Computed values

* Ag₄Mg₈Ca (space group I4/mmm, #139): r²SCAN volume 21.0 Å³ per atom
* trirutile Cr₂TeO₆: r²SCAN+U volume 10.4 Å³ per atom [expt.: volume = 10.35 Å³/atom (diffraction)]
* HgPdEr (space group P-62m, #189): r²SCAN volume 20.8 Å³ per atom
* Fe₂Tb₄O₉ (space group P2₁/c, #14): r²SCAN volume 14.2 Å³ per atom
* Ga₂PSe (space group P-3m1, #164): r²SCAN+rVV10 volume 22.4 Å³ per atom
* GaCdF₅ (space group C2/c, #15): r²SCAN volume 13.6 Å³ per atom
* PtMnO₄ (space group Pnc2, #30): r²SCAN+U volume 9.9 Å³ per atom
* SrGe₂O₅ (space group P-1, #2): PBE0 volume 12.0 Å³ per atom